Computed values

Ti3CN2 [Immm, no. 71] (-2.4% biaxial strain in the (001) plane, other dimensions held) was studied in PBE, where its average DOS within approximately ±0.2 eV of the Fermi level equals 0.344 states/eV per atom, its strain energy E_s equals 25.21 meV atom⁻¹ and its avg. in-plane stress (+ = tension) equals -18.01 GPa.
1T-niobium diselenide was studied in TPSS, where its average DOS within approximately ±0.2 eV of the Fermi level equals 0.537 states/eV per atom and its ⟨v_F⟩ equals 5.236 10⁵ m/s.
TiZr3N4 [Pm-3m, no. 221] was studied in PBE, where its average DOS within approximately ±0.2 eV of the Fermi level equals 0.381 states/eV per atom.
Cu2NI [C2, no. 5] was studied in revTPSS, where its average DOS within approximately ±0.2 eV of the Fermi level equals 0.673 states/eV per atom and its ⟨v_F⟩ equals 3.354 10⁵ m/s.
RhCoPd2 [C2/m] was studied in PBE, where its average DOS within approximately ±0.2 eV of the Fermi level equals 1.282 states/eV per atom, its ⟨v_F⟩ equals 2.983 10⁵ m/s, its spin polarization near the Fermi level equals -36.23 % and its largest single-site spin moment (m_max) equals 2.007 Bohr magnetons.
Ni6SbSe2 [I4mm, no. 107] was studied in LDA, where its average DOS within approximately ±0.2 eV of the Fermi level equals 0.809 states/eV per atom.
SnTh [Pm-3m, no. 221] was studied in PBEsol+SOC, where its average DOS within approximately ±0.2 eV of the Fermi level equals 1.515 states/eV per atom and its ⟨v_F⟩ equals 3.109 10⁵ m/s.
AlRe2Y2Sb [Amm2, no. 38] was studied in RPBE, where its average DOS within approximately ±0.2 eV of the Fermi level equals 0.699 states/eV per atom.
tetragonal MnCuAs was studied in PBEsol, where its average DOS within approximately ±0.2 eV of the Fermi level equals 0.286 states/eV per atom and its largest single-site spin moment (m_max) equals 3.291 Bohr magnetons. In the lab, MnCuAs (tetragonal Cu2Sb type, P4/nmm) shows an ordered moment of 3.6 μB (film, for Mn, 300 K, neutron diffraction).
Pt6Si2Ge [P-6, no. 174] was studied in MS2, where its average DOS within approximately ±0.2 eV of the Fermi level equals 0.200 states/eV per atom.
RhCuAl2 [P4/mmm] (-1% biaxial strain in the (001) plane) was studied in PBEsol, where its average DOS within approximately ±0.2 eV of the Fermi level equals 0.287 states/eV per atom, its ⟨v_F⟩ equals 7.366 10⁵ m/s, its strain energy E_s equals 1.380 meV atom⁻¹ and its avg. in-plane stress (+ = tension) equals -1.802 GPa.
Within PBEsol, tin antimonide (SnSb) [P4/mmm, no. 123] is found to have an average DOS within approximately ±0.2 eV of the Fermi level of 0.570 states/eV per atom.
Within r²SCAN, LaPd5 [P6/mmm] (+3% biaxial strain in the (0001) plane, other dimensions held) is found to have an average DOS within approximately ±0.2 eV of the Fermi level of 0.849 states/eV per atom, a strain energy E_s of 29.39 meV atom⁻¹ and an avg. in-plane stress (+ = tension) of 7.747 GPa.
PtTi3 [Pm-3n, no. 223] (-1.5% uniaxial strain along [111]) was studied in rev-vdW-DF2, where its average DOS within approximately ±0.2 eV of the Fermi level equals 1.215 states/eV per atom.
ZrVS2Se2 [P-3m1, no. 164] (+1.5% biaxial strain in the (0001) plane) was studied in PBE, where its average DOS within approximately ±0.2 eV of the Fermi level equals 0.461 states/eV per atom, its spin polarization near the Fermi level equals 71.88 % and its largest single-site spin moment (m_max) equals 1.368 Bohr magnetons.
NiFeB [Fmmm, no. 69] (-1% biaxial strain in the (100) plane) was studied in PBEsol, where its average DOS within approximately ±0.2 eV of the Fermi level equals 0.804 states/eV per atom, its spin polarization near the Fermi level equals -13.39 %, its largest single-site spin moment (m_max) equals 1.630 Bohr magnetons, its strain energy E_s equals 2.767 meV atom⁻¹ and its avg. in-plane stress (+ = tension) equals -4.635 GPa.